Calculated properties

Task: estimate the r2SCAN+rVV10 result for AlSr2H4I3 [Pc].
Answer: calculated E_g 4.03 eV

Q: What does r2SCAN meta-GGA give for Ir2LaP [P6222]?
A: The calculated E_g is 0.00 eV.

Q: What does HSE06 hybrid DFT give for InYBa2Te5 [Cmc21]?
A: The calculated E_g is 1.40 eV.
When it is measured, the band gap is 1.36 eV (powder, diffuse reflectance).

Task: estimate the HSE06 hybrid DFT result for Sr3SbBO3 [P63/mmc].
Answer: calculated E_g 2.93 eV

Task: estimate the r2SCAN meta-GGA result for MoLi2N2 [P63/mmc].
Answer: calculated E_g 0.64 eV

Q: What does r2SCAN+rVV10 give for AlZnAsSe [R3m]?
A: The calculated E_g is 2.01 eV.

Q: What does r2SCAN meta-GGA give for Th3In5Po2 [I4/mmm]?
A: The calculated E_g is 0.00 eV.

Task: estimate the DFT (PBE) result for CaRh2As2 [I4/mmm].
Answer: calculated E_g 0.00 eV

Task: estimate the HSE06 hybrid DFT result for Cs2GeF6 [Fm-3m].
Answer: calculated E_g 8.74 eV

Q: What does r2SCAN meta-GGA give for Sn2AuNi [P-3m1]?
A: The calculated E_g is 0.00 eV.

Task: estimate the r2SCAN meta-GGA result for FeB-type NiY [Pnma].
Answer: calculated E_g 0.00 eV

Q: What does HSE06 hybrid DFT give for Rb5TeCl3 [R3m]?
A: The calculated E_g is 2.41 eV.

Task: estimate the HSE06 hybrid DFT result for Zr2BiF11 [Ibam].
Answer: calculated E_g 6.62 eV

Task: estimate the GW (G0W0@HSE06) result for NbAg3Te4 [P-43m] (start: HSE06).
Answer: calculated E_g 1.94 eV

Task: estimate the HSE06 hybrid DFT result for potassium hexafluoroaurate [R-3m].
Answer: calculated E_g 4.32 eV

Q: What does HSE06 hybrid DFT give for HfCs2O3 [Cmcm]?
A: The calculated E_g is 5.38 eV.